{"formula": "CoPd3", "sg": "P63/mmc", "xc": "PBEsol", "computed electronic band gap [eV]": 0.00}
{"formula": "PbFe2SnO6", "sg": "R3", "case": "+6.75% shear strain between [1-100] and [11-20]", "xc": "PET-OMat-S (machine-learned potential)", "strain energy per atom [meV per atom]": 11.05, "tangential stress [GPa]": 4.161}
{"formula": "In2GaAs3", "sg": "Imm2", "case": "+2% biaxial strain in (001), no Poisson relaxation", "xc": "SevenNet-l3i5 (machine-learned potential)", "strain energy per atom [meV per atom]": 7.593, "mean in-plane stress σ∥ (positive = tensile) [GPa]": 2.101}
{"formula": "Ca2ScNbO6", "sg": "P4/mmm", "xc": "PBE", "computed electronic band gap [eV]": 1.47}
{"formula": "AuSbO2", "sg": "R-3m", "xc": "PBEsol", "formation energy from the elements [eV per atom]": -0.63}
{"formula": "delafossite CuAlO2", "sg": "R-3m", "xc": "PET-MAD-S 1.6 (machine-learned potential)", "V/N [Å3/atom]": 9.9, "experiment": "volume 10.04 Å³/atom (diffraction)"}
{"formula": "YScTa2O8", "sg": "P2", "case": "(001) biaxial strain, ε = -0.8%", "xc": "HSEsol", "computed electronic band gap [eV]": 5.74}
{"formula": "SrBiFeMnO6", "sg": "R3", "case": "ε_[0001] = -4.5%, uniaxial", "xc": "PBE", "highest spin moment of any atom [Bohr magnetons]": 3.813, "strain energy per atom [meV per atom]": 15.09, "uniaxial stress σ (positive in tension) [GPa]": -8.800}
{"formula": "Ca3Mn2O7", "sg": "Cmcm", "case": "(001) biaxial strain, ε = -1.2%", "xc": "MACE-MPA-0 (machine-learned potential)", "strain energy per atom [meV per atom]": 2.902, "mean in-plane stress σ∥ (positive = tensile) [GPa]": -3.405}
{"formula": "Zn2PI", "sg": "P3m1", "xc": "PBE+D3(BJ)", "density ρ [g/cm³]": 4.749, "⟨dNN⟩ [Å]": 2.407, "lattice parameter a [Å]": 4.041, "cell parameter along the c axis [Å]": 7.135, "average distance from the P site to its 4 nearest neighbors [Å]": 2.317}
{"formula": "K2Mn2O3", "sg": "P21/c", "case": "(100) biaxial strain, ε = -2.25%", "xc": "PBE", "V/N [Å3/atom]": 16.2}
{"formula": "NbZrO4", "sg": "P4/mmm", "case": "ε_[110] = +1.2%, uniaxial", "xc": "MACE-MPA-0 (machine-learned potential)", "V/N [Å3/atom]": 11.1}
{"formula": "TiTaO4", "sg": "P-4m2", "xc": "RPBE", "average DOS within approximately ±0.2 eV of the Fermi level [states/eV per atom]": 0.627, "spin polarisation near the Fermi level [%]": 87.46, "highest spin moment of any atom [Bohr magnetons]": 0.570}
{"formula": "TiNbC2", "sg": "P4/mmm", "xc": "AM05", "average DOS within approximately ±0.2 eV of the Fermi level [states/eV per atom]": 0.319, "average Fermi velocity [10⁵ m/s]": 6.423}
{"formula": "lonsdaleite (C)", "xc": "GFN1-xTB (tight binding)", "shear modulus (VRH average) [GPa]": 513.4, "Young's modulus (Voigt–Reuss–Hill average) [GPa]": 1164, "stiffness matrix element C11 [GPa]": 1258, "stiffness matrix element C12 [GPa]": 215.1, "stiffness matrix element C13 [GPa]": 94.82, "experiment": "C (diamond, Fd-3m): shear modulus 535 GPa, Young's modulus 1000 GPa (type IIa)"}
{"formula": "MnFePt6", "sg": "P4/mmm", "case": "(001) biaxial strain, ε = +2%", "xc": "PBE", "magnetic moment [μB per atom]": 1.11}